CuTe2Br (P21/c): calculated and measured properties

Volume: measured: 28.44 Å³/atom (diffraction) | calculated: MACE-MPA-0 (machine-learned potential) 30.92 Å³/atom; r²SCAN+rVV10 28.83 Å³/atom; r²SCAN+D4 29.26 Å³/atom; HSE06+D3 26.83 Å³/atom; PBE+D3(BJ) 27.49 Å³/atom; DFT-PBE 31.94 Å³/atom
Band gap: measured: 1.2 eV (optical gap, single crystal, 298 K, spectral reflectance) | calculated: HSEsol 1.32 eV; HSE06+D3 1.42 eV; r²SCAN+D4 0.74 eV; PBE+D3(BJ) 0.65 eV; DFT (LDA) 0.62 eV; r²SCAN+rVV10 0.70 eV; BLYP+D3(BJ) 0.83 eV; DFT-PBE 0.73 eV; DFT-HSE06 1.29 eV